Computed values

MnFeNi6 (space group P4/mmm) | SevenNet-0 (machine-learned potential) | G_VRH 57.71 GPa | Hill Young's modulus EH 155.7 GPa | C11 222.7 GPa | C12 145.0 GPa | C13 146.6 GPa | C33 221.0 GPa
ScGeBi3Te7 (space group #156) | rev-vdW-DF2 | ΔHf -0.40 eV/atom
MnGeO4 (space group Cmmm), +2% biaxial strain in the (001) plane | PBE | a-axis length 6.431 Å | unit-cell parameter b 6.474 Å | lattice parameter c 2.860 Å | density 5.343 g/cm³ | nearest-neighbor distance averaged over all atoms 1.891 Å | smallest first-neighbour distance of germanium 1.891 Å
Hf2SrBaO6 (space group #123), -0.8% biaxial strain in the (110) plane | PBE0@PBE | theoretical electronic band gap 6.18 eV
Fe2CoNi2 (space group R-3m) | r2SCAN | density of states within about 0.2 eV of the Fermi energy 0.801 states/eV per atom | spin polarization P close to the Fermi level -67.25 % | maximum site-projected spin moment 2.839 μ_B
AgGaO2 (space group P3m1) | r2SCAN | atomic volume 13.3 A^3/atom; vs lab value: AgGaO2 (Pna21): volume 13.59 Å³/atom (293 K, diffraction)
Ti2SnO6 (space group #5), +0.5% biaxial strain in the (001) plane | PBEsol | a-axis length 9.910 Å | unit-cell parameter b 5.585 Å | lattice parameter c 6.166 Å | density 3.021 g/cm³ | nearest-neighbor distance averaged over all atoms 1.819 Å | smallest first-neighbour distance of titanium 1.803 Å
MgZnSiO4 (space group I212121), +1% uniaxial strain along [010] | rigid-ion Morse (force field) | atomic volume 11.5 A^3/atom
ordered GaP0.5As0.5 (space group #26), +3.6% uniaxial strain along [010], other dimensions held | PBE | nearest-neighbor distance averaged over all atoms 2.436 Å | smallest first-neighbour distance of gallium 2.414 Å | maximum first-shell bond length around gallium 2.538 Å
ordered Si0.5Ge0.5 (space group #156), -0.5% uniaxial strain along [1-100] | GFN1-xTB (tight binding) | atomic volume 23.1 A^3/atom
Zr2CaBaO6 (space group #123) | HSE06@PBE | theoretical minimum vertical band gap 5.489 eV
Ga2FeTe4 (space group #111), +3% biaxial strain in the (001) plane, other dimensions held | SevenNet-0 (machine-learned potential) (remark: not the ground state) | elastic strain energy 10.35 meV per atom | direction-averaged in-plane stress σip (positive for tension) 1.639 GPa